Computed values

compound & space group & case & method & remark & net spin moment [μB per atom] & measured \\
\hline
AuCu3-type TmPt₃ & - & - & PBEsol+SOC & - & 0.4 & - \\
Pt₂Ni₃ & Pm, monoclinic & - & HSE06 & - & 0.8 & - \\
CoPtNi₂Al₂ & P4mm, tetragonal & (110) surface plane, 4.0-Å-thick slab & PBEsol & - & 0.2 & - \\
Rh2Pd3 & - & (0001) film, about 11 Å thick ({111} on the underlying cubic axes), with Co for the outermost Rh & PBEsol+SOC & - & 1.0 & - \\
Rh4Ni & R-3m & (10-11) surface, 9.2 Å film & WC & - & 0.2 & - \\
IrCoAl₂ & P4/mmm, tetragonal & (110) surface plane, 6.2-Å-thick slab & HSE06 & - & 0.3 & - \\
Mn₃Cu₄Ge₂ & P6̄2m, hexagonal & (101̄0) surface plane, 6.0-Å-thick slab & PBEsol & - & 1.1 & - \\
W2MoVO8 & Cmmm & (010) surface, 6.8 Å film & WC & doubtful & 0.1 & - \\
MoMn₂B₄ & Immm, orthorhombic & (100) surface plane, 4.5-Å-thick slab & BEEF-vdW & - & 0.6 & - \\
trirutile WV₂O₆ & - & (100) surface plane, 9.3-Å-thick slab & r2SCAN & doubtful: the run may have ended in a false, metastable or unconverged electronic or spin state & 0.4 & - \\
KMnVF6 & P312 & (11-20) surface, 8.2 Å film & r2SCAN+rVV10 & - & 0.8 & - \\
TaVCrC2 & R3m & (11-20) surface, 5.9 Å film & HISS & - & 0.6 & - \\
Rh2CoAl & - & (11-20) film, about 8 Å thick, with Pt for the outermost Al & WC & - & 0.4 & - \\
PdNi₃ & R3̄m, rhombohedral & - & HSE06 & - & 0.7 & Ni0.75Pd0.25 (alloy, Fm-3m): saturation moment per atom = 0.59 μB \\
HfTaV & P3m1 & - & r2SCAN & - & 0.5 & - \\
ZrTaNbMoS8 & Pmm2 & - & r2SCAN+D3(BJ) & doubtful: two programs disagree under rVV10 & 0.1 & - \\